Simulation summary

When CaCoO8S2 [C2/m] is calculated with DFT (r2SCAN), the largest spin moment on one atom is 2.729 μB.
We ran hybrid DFT (HSE06) on CrF6RbZn [P312] and found that its largest spin moment on one atom is 2.398 μB.
When Br6CsKMo [F-43m] (on the lattice of CsKUBr6) is calculated with HISS, the largest spin moment on one atom is 1.668 μB.
We ran MS0 on post-perovskite Mn2O3 and found that its largest spin moment on one atom is 4.462 μB. Measurements on Mn2O3 (Pbca) find an ordered moment of 3.3 μB (for Mn, 2 K, neutron powder diffraction).
When SeV [P63/mmc] (+1% biaxial strain in the (0001) plane) is calculated with hybrid DFT (HSE06) (remark: not the ground state), the largest spin moment on one atom is 2.746 μB, the energy relative to the unstrained cell is 1.843 meV/atom and the mean in-plane stress, positive in tension is 1.507 GPa.
When Ba2F6Fe [I4/mmm] is calculated with DFT (r2SCAN), the largest spin moment on one atom is 3.689 μB. Experimentally, it has an ordered moment of 3.46 μB (for Fe, 4.2 K).
When CrNiF6 [R-3] is calculated with GAM, the largest spin moment on one atom is 2.332 μB.
When CoPt5Zn4 [P4/mmm] is calculated with r2SCAN+rVV10, the largest spin moment on one atom is 2.231 μB.
We ran hybrid DFT (HSE06) on Cs2F2I4V [I4/mmm] and found that its largest spin moment on one atom is 1.048 μB.
We ran hybrid DFT (HSE06) on AlCr [Fd-3m] and found that its largest spin moment on one atom is 3.587 μB.
When CoFeNd2O6 [P4/mmm] (at 15 GPa) is calculated with DFT (PBEsol), the largest spin moment on one atom is 2.899 μB.
When Cs2F6Ru [P-3m1] is calculated with HSEsol, the largest spin moment on one atom is 1.648 μB.
We ran DFT (LDA) on CsI6MnSc [P312] (+1.5% biaxial strain in the (0001) plane) and found that its largest spin moment on one atom is 4.526 μB.
When MgS2V [C2/m] is calculated with PBEsol+SOC, the largest spin moment on one atom is 2.300 μB and the largest orbital moment on one atom, in size is 0.033 μB.
When Bi2FeO6Ti [R-3] (-3% biaxial strain in the (0001) plane) is calculated with DFT (r2SCAN), the largest spin moment on one atom is 3.645 μB, the energy relative to the unstrained cell is 23.19 meV/atom and the mean in-plane stress, positive in tension is -9.726 GPa.
When BaCaMnO4 [I4mm] (+1.5% uniaxial strain along [001]) is calculated with r2SCAN-L, the largest spin moment on one atom is 2.573 μB.
When NiO3Zn2 [P-3m1] is calculated with DFT (r2SCAN), the largest spin moment on one atom is 1.609 μB.
When Ca2I6Mn [P-31m] (at 1 GPa) is calculated with DSH, the largest spin moment on one atom is 4.678 μB.
When CuCr2S4 [P2/m] is calculated with HSEsol, the largest spin moment on one atom is 3.032 μB.
When Cl6KMnNa [C2] (spins 120° spiral) is calculated with DFT (r2SCAN), the largest spin moment on one atom is 2.899 μB and the energy relative to the parallel start is -0.001 meV per Mn atom.
We ran DFT (LDA) on URuGa5 [P4/mmm] and found that its largest spin moment on one atom is 1.398 μB.
When CdF6Rh [P-31c] is calculated with hybrid DFT (HSE06), the largest spin moment on one atom is 0.799 μB.
When NpBr3 [P63/m] (+0.8% biaxial strain in the (0001) plane) is calculated with hybrid DFT (HSE06), the largest spin moment on one atom is 3.841 μB, the energy relative to the unstrained cell is 0.356 meV/atom and the mean in-plane stress, positive in tension is 0.227 GPa.
When Hf2O8TiV [C222] (+2% biaxial strain in the (100) plane, other dimensions held) is calculated with HSE12, the largest spin moment on one atom is 0.896 μB.
We ran r2SCAN50 on F6GeK2Mn [R-3] (spins parallel) and found that its largest spin moment on one atom is 4.688 μB.
When AlFeLa2O6 [C2/m] (+3% biaxial strain in the (001) plane, other dimensions held) is calculated with DFT (r2SCAN), the largest spin moment on one atom is 4.108 μB, the energy relative to the unstrained cell is 26.33 meV/atom and the mean in-plane stress, positive in tension is 11.66 GPa.
When F6Mn2Pb [P-31m] is calculated with LDA+U, the largest spin moment on one atom is 4.642 μB.
When CrRbSe2 [R-3m] (spins parallel) is calculated with DFT (r2SCAN), the largest spin moment on one atom is 2.960 μB.
When Au2FeMn5N2 [I4/mmm] is calculated with hybrid DFT (HSE06), the largest spin moment on one atom is 3.889 μB.
We ran hybrid DFT (HSE06) on Re2S3Te5V2 [P3m1] (remark: doubtful) and found that its largest spin moment on one atom is 1.570 μB.
We ran DFT (r2SCAN) on TaCoAgAl [F-43m] (on the lattice of TaRuAgAl) and found that its largest spin moment on one atom is 1.325 μB.
We ran hybrid DFT (HSE06) on Cl6KNiRh [P312] and found that its largest spin moment on one atom is 1.641 μB.